Computed values

According to r2SCAN+rVV10, CaTl4Te7 (space group P4/mbm) (ISPIN = 1) has a cell volume per atom of 32 Å^3/atom.
According to r2SCAN, a (102) slab of Rh2NiY3 (space group Pnma) (ISPIN = 1) has a work function Φ of 3.3 eV.
According to r2SCAN+U, V3Nb6O11 (space group R-3m) has a largest local moment of 2.11 μ_B, a μ_0M_s of 0.00 T and an energetic preference for ferromagnetism over the lowest-lying alternative ordering of -197 meV per magnetic atom.
At the Boltzmann equation in the hybrid HSE06 level, VAlBe2O6 (space group P-1) (temperature: 300, grain: 20) shows an average κL at 300 K (HSE06, BTE) of 14.09 W/m·K, a HSE06-BTE phonon thermal conductivity at 300 K, minimised over all directions of 10.90 W/m·K, a HSE06 Boltzmann-transport lattice thermal conductivity anisotropy (highest/lowest direction) at 300 K of 1.60, a HSE06 mean relative line width of the phonon modes at 300 K from the Peierls-Boltzmann equation of 1.27 %, a coherence fraction κC/κL at 300 K (HSE06, BTE) of 4.69 % and a HSE06 mean lattice thermal conductivity κ_lat at 300 K including boundary scattering in 20 nm grains of 5.3 W/m·K.
According to r2SCAN, Co24Ta5 (space group I-43m) has a cell volume per atom of 12 Å^3/atom.
According to PBEsol, SnInPt4Ir2 (space group P4/mmm) has a crystal density of 18.48 g/cm3, a decomposition energy ΔEd (compound minus competing phases) of 143 meV/atom and a total DOS at the Fermi energy of 0.65 per eV per atom.
According to r2SCAN+rVV10, antiferrodistortive STO has a cell volume per atom of 12 Å^3/atom. As measured, it has a volume of 11.84 Å³/atom (diffraction).
According to r2SCAN+rVV10, Y2LaSr2Se4I2 (space group P3m1) has a cell volume per atom of 30 Å^3/atom.
According to r2SCAN+U, delafossite RhCuO2 (space group R-3m) (temperature: 300) has a κph ∥ c (300 K, BTE, r2SCAN with Hubbard U) of 68.36 W/m·K.
At the r2SCAN level, a (11-20) slab of WSi (space group P-6m2) shows a work function Φ of 4.8 eV.
At the r2SCAN+rVV10 level, InGeSiP (space group Pmc2_1) shows a crystal density of 4.43 g/cm3, a decomposition energy ΔEd (compound minus competing phases) of 24 meV/atom and a crystal binding energy relative to isolated atoms of 3.92 eV/atom.
At the HSE06+D3 level, hafnium triselenide (space group P2_1/m) shows a heat of formation of -1.2 eV/atom.
According to HSE06, magnesium nitride (space group Pbcn) has a calculated minimum vertical gap between the valence and conduction bands of 2.60 eV. In the lab, Mg3N2 (anti-bixbyite, Ia-3) shows a band gap of 2.8 eV.
At the r2SCANh level, Ga5Zn2LiP8H4 (space group I-4m2) shows a magnetic moment per atom of 0.0 μB per atom.
At the r2SCAN+U level, VGa2Cu3O6 (space group C2/m) shows a heat of formation of -1.7 eV/atom.
According to PBEsol, Cs2Co2PtTe6 (space group P21/c) has a bulk modulus of 34 GPa.
According to PBEsol, Os4YCa (space group P6_3mc) has a magnetic moment per atom of 0.0 μB per atom.
At the G0W0 from r2SCAN level, InSnI3 (space group Pnma) shows an electron energy at the onset of rapid impact ionization from G0W0 of 5.6 eV, a G0W0 onset of fast hole-initiated impact ionisation of 4.8 eV, a G0W0 electron lifetime at 15 eV above the CBM of 0.53 fs and a one-shot GW band gap adopted for the impact-ionization rate calculation of 1.96 eV.
At the r2SCAN+U level, VCdO3 (space group Cmcm) (remark: the magnetic order is undecided) shows a magnetic moment per atom of 0.2 μB per atom. In the lab, VCdO3 (Pnma) shows a net moment of 0.2 μB/atom (roughly, at 2 K, by SQUID magnetometry, on a polycrystal).
At the r2SCAN0 level, La2Si3O9 (space group P63/m) shows a total (electronic + ionic) dielectric constant of 8.
At the r2SCAN+U level, high-pressure VPP shows an elastic shear modulus of 66 GPa and a Young's modulus of elasticity of 151 GPa.
According to r2SCAN, with independent particles, GaBa3O5 (space group I4/mcm) has an optical constant k of the film at 248 nm of 0.01 and a real part of the film's complex refractive index at 248 nm of 2.21.
According to Boltzmann equation in r2SCAN+U, Pt2NiZnO6 (space group Cmmm) has an off-diagonal share of the phonon thermal conductivity at 300 K in an r2SCAN+U BTE calculation of 0.87 %, a ratio of κph along the most conductive direction to that along the least conductive (300 K, Boltzmann equation, r²SCAN+U) of 1.88, a minimum over directions of the lattice thermal conductivity κl at 300 K from Boltzmann transport using r2SCAN with a Hubbard U correction of 18.79 W/m·K, a mean fractional linewidth ⟨Γ/ω⟩ at T = 300 K from the r2SCAN+U phonon Boltzmann equation of 1.44 % and an average κ_lat (r2SCAN+U, 300 K) of 26.1 W/m·K.
According to r2SCAN, from the optical spectrum, CrB-type niobium monoboride has a Drude plasma frequency of 4.88 eV.